First-principles data

Experiment gives GeSe (Fm-3m) a = 5.73 Å (high-temperature cubic B1). Experiment gives GeSe (orthorhombic, Pnma) a density of 5.6 g/cm³ (298 K). Calculations on rock-salt GeSe in Fm-3m with GGA-PBEsol yield a density ρ of 5.851 g/cm³, an average nearest-neighbour interatomic distance of 2.781 Å, a lattice parameter a of 5.562 Å and an average nearest-neighbor distance at the 6-coordinate Ge site of 2.781 Å. Calculations on Ti₄W₂CN in No. 164 with GGA-PBE yield an average volume per atom of 13 Å³/atom. With optB86b-vdW, we obtain for VPt₃Se₈ in No. 164 (uniaxial ε_[11̄00] = +2%, ε_⊥ = 0) a DOS within ~0.4 eV of E_F of 0.394 states/eV per atom, a near-E_F spin polarization of 42.23 % and a maximum local spin moment of 1.628 Bohr magnetons. Calculations on ScAlN₂ in No. 123 (-1% (110) biaxial strain) with DFT-LDA yield a calculated energy gap of 0.6 eV. With SevenNet-0 (machine-learned potential), we obtain for BaPbH₆ in No. 166 (remark: without LO-TO splitting) a highest phonon wavenumber at q = 0 (without LO–TO splitting) of 1484 1/cm. Calculations on a nanosheet of AuHO₂ with r2SCAN+D3(BJ) (remark: doubtful) yield a conduction band minimum below the vacuum level of 4.8 eV. Calculations on TaNbC2 in P3m1 with PET-MAD-S 1.6 (machine-learned potential) yield a C44 of 188.1 GPa, a ν (Hill average) of 0.268, a polycrystalline longitudinal sound velocity of 6.120 km s⁻¹, a v_t (polycrystal) of 3.447 km s⁻¹ and an elastic Debye temperature θ_D of 509.9 K. As measured, Lu2SiO5 (P21/c) has a volume of 12.04 Å³/atom (diffraction). With PET-OMat-S (machine-learned potential), we obtain for Lu₂SiO₅ in No. 14 an average volume per atom of 12 Å³/atom. Calculations on Ga₃PAsSb in No. 8 (constrained to the In₃PAsSb lattice) with GGA-PBE yield an average nearest-neighbour interatomic distance of 2.626 Å and an average nearest-neighbor distance at the 4-coordinate Ga site of 2.714 Å. With GGA-PBE, we obtain for H₂InFeO₄ in No. 6 (remark: not the ground state) a density ρ of 5.125 g/cm³, an average nearest-neighbour interatomic distance of 1.431 Å, a lattice parameter a of 4.602 Å, a cell length b of 3.193 Å, a lattice constant c of 5.219 Å and a conventional-cell β of 90.09 °. With PBEsol+D3(BJ), we obtain for In₃GaN₄ in No. 6 (-1% (001) biaxial strain) an average volume per atom of 14 Å³/atom. Calculations on InGa₃TeSe₃ in No. 156 (shear strain of +3.6% between the [11̄00] and [112̄0] directions) with PBE+D3 (remark: doubtful: the gap is so narrow that the bands may be inverted) yield a m_h* (harmonic average over directions) of 0.092 m0.